DFT results

MACE-MPA-0 (machine-learned potential) predicts that triclinic AlPOS3 [#1] has a formation energy of -1.04 eV/atom.
BEEF-vdW predicts that tetragonal AlIr2ZrY [#119] has a volume of 20.2 Å³/atom.
HSE06 gives In3AlAs2P2 [P3m1] a computed smallest direct gap of 1.297 eV.
r2SCAN+D3(BJ) predicts that Hf2AsTe2 [C2/m] has a volume of 25.7 Å³/atom.
PBEsol gives tetragonal GaCdMg2Ba [#107] a resistivity at 300 K of 31.4 μΩ cm.
Measurements on Nb3Rh (Pm-3n) find a volume of 16.73 Å³/atom (diffraction). PET-OMAD-S (machine-learned potential) gives Nb3Rh [Pm-3n] a volume of 16.7 Å³/atom.
optPBE-vdW predicts that tetragonal Pt2Ru4WTa [#139] has a formation energy of -0.31 eV/atom.
r2SCAN gives monoclinic Pb5SrTe6 [#12] (pressurized to 4.5 GPa) a longest distance from Te to its first shell of neighbours of 3.219 Å and a change in volume of -8.653 %.
WC gives YLaCu [Cmcm] (remark: without LO-TO splitting) a highest zone-center phonon of 166 cm-1.
PBEsol gives rhombohedral Bi2Au3La3SbH3 [#146] a computed band gap of 0.28 eV.
MGGAC gives cubic ZrK2TeO6 [#225] a computed smallest direct gap of 3.582 eV.
PET-OMat-S (machine-learned potential) predicts that orthorhombic CaB2S4 [#66] has a shear modulus (Hill average) of 28.94 GPa, a Young's modulus (Hill average) of 71.64 GPa, a Poisson's ratio (Hill average) of 0.238, a longitudinal speed of sound in a polycrystal of 5.848 km/s, a transverse speed of sound in a polycrystal of 3.431 km/s and an elastic Debye temperature of 429.5 K.
r2SCAN gives orthorhombic VTa3 [#63] a volume of 16.9 Å³/atom.
Experimentally, unstrained GaP (F-43m) has a volume of 20.24 Å³/atom (diffraction). MS-B86bl gives hexagonal GaP (+1.5% equibiaxial strain in (11-20)) a volume of 21.2 Å³/atom.
HSE06 gives orthorhombic FeO [#36] (lattice fixed to that of CoO) (remark: doubtful) a computed band gap of 1.09 eV.
PET-OMAD-S (machine-learned potential) predicts that tetragonal Sn3SiS8 [#81] has a formation energy of -0.41 eV/atom.